DFT results

Task: estimate the GGA-PBE result for T2-MgAl2C2 (uniaxial [11-20] strain of -1%).
Answer: cell volume per atom 11.5 Å³/atom
When unstrained MgAl2C2 (P-3m1) is measured, the volume is 11.49 Å³/atom (298 K, diffraction).

Task: estimate the SevenNet-0 (machine-learned potential) result for HfMoTi2N4 (space group P4mm).
Answer: cell volume per atom 10.3 Å³/atom

Task: estimate the r²SCAN result for AlIrAgCu (space group P3m1).
Answer: cell volume per atom 14.4 Å³/atom

Task: estimate the PET-MAD-S 1.6 (machine-learned potential) result for ZnO (under 4 GPa).
Answer: cell volume per atom 11.5 Å³/atom
As measured, ZnO (P63mc) at ambient pressure has a volume of 11.90 Å³/atom (293 K, diffraction).

Task: estimate the GGA-PBE result for InAlN2 (space group P3m1) (-2.4% equibiaxial strain in (10-10)).
Answer: cell volume per atom 13.0 Å³/atom

Task: estimate the MACE-MPA-0 (machine-learned potential) result for α-LiAlO2 (space group R-3m) (+1.6% equibiaxial strain in (11-20)).
Answer: cell volume per atom 8.5 Å³/atom
When unstrained LiAlO2 (P41212) is measured, the volume is 10.43 Å³/atom (345 K, diffraction).

Q: What does r²SCAN give for Cu3Pt (space group Fm-3m)?
A: The cell volume per atom is 12.6 Å³/atom.

Q: What does GGA-PBEsol give for SrZn2Sb2 (space group P-3m1) (+3% equibiaxial strain in (0001))?
A: The cell volume per atom is 27.4 Å³/atom.
In the lab, unstrained SrZn2Sb2 (P-3m1) shows a volume of 27.06 Å³/atom (diffraction).

Task: estimate the optB88-vdW result for Mg3As2 (space group C2/m).
Answer: cell volume per atom 21.8 Å³/atom
Measurements on Mg3As2 (Pn-3m) find a volume of 22.70 Å³/atom (diffraction).

Q: What does PET-OMAD-S (machine-learned potential) give for GaAs (under 4 GPa)?
A: The cell volume per atom is 21.5 Å³/atom.
Experiment gives GaAs (F-43m) at ambient pressure a volume of 22.59 Å³/atom (diffraction).

Q: What does LDA give for Mg3S2 (space group R32)?
A: The cell volume per atom is 20.7 Å³/atom.

Task: estimate the GFN1-xTB (tight binding) result for w-BN (space group P63mc) (under 7.5 GPa).
Answer: cell volume per atom 5.8 Å³/atom
In the lab, BN (F-43m) at ambient pressure shows a volume of 5.91 Å³/atom (diffraction).